Computed values

Task: estimate the r2SCAN+rVV10 result for Rb2PtSe2 in Immm.
Answer: volumetric mass density 6.06 g/cm^3, energy above the convex hull of competing phases -93 meV per atom and cohesive energy (E_coh) 3.69 eV/atom

Task: estimate the DFT-PBE result for cubic Laves phase NdIr2 (remark: 4f moments left out).
Answer: magnetization M 0.00 μB/atom
Measurements on NdIr2 (Fd-3m) find a saturation moment per atom of 0.49 μB (cubic Laves).

Q: What does a Pourbaix diagram (r2SCAN, with tabulated energies of ions and oxides) give for FeNiSi2 in P21 (pH: 7)?
A: The aqueous decomposition free energy ΔG_pbx at 1.23 V and pH 7 is 5.69 eV/atom, the fraction of atoms, not counting oxygen and hydrogen, that pass into solution or the gas phase at pH 7 and a potential of 1.23 V is 62 % and the Pilling–Bedworth ratio for the O-containing solids formed at pH 7 and 1.23 V is 0.8.

Q: What does DFT-PBE give for Ta3RuB4 in Immm?
A: The volume is 11.7 A^3/atom.

Q: What does r2SCAN+rVV10 give for Cs3Al2Cr4F21 in Cmcm?
A: The largest local moment is 2.36 μB, the magnetisation μ_0M is 0.00 T and the energy of the lowest non-ferromagnetic order relative to the ferromagnetic state is -18 meV per magnetic atom.

Task: estimate the DFT-r2SCAN result for rutile-type BeF2.
Answer: computed band-gap energy 10.24 eV

Q: What does r2SCAN+D4 give for Se2O4 in P-1?
A: The magnetization M is 0.00 μB/atom.

Task: estimate the DFT-r2SCAN result for Li7B2 in P-6m2.
Answer: shear modulus 15 GPa and modulus of elasticity 37 GPa

Task: estimate the DFT-r2SCAN result for MgMn2CrN4 in Pmn21.
Answer: E_form -0.64 eV/atom

Task: estimate the r2SCAN+rVV10 result for LiNbN2 in Pc.
Answer: E_form -1.11 eV/atom

Task: estimate the PBE+U result for LiCrVO3 in C2.
Answer: volumetric mass density 4.60 g/cm^3

Q: What does DFT-r2SCAN give for CeP in Fm-3m?
A: The volumetric mass density is 5.46 g/cm^3, the energy above the convex hull of competing phases is -293 meV per atom, the cohesive energy (E_coh) is 5.45 eV/atom and the Fermi-level density of states is 1.12 per eV per atom.
Experimentally, it has a density of 5.506 g/cm³ (X-ray).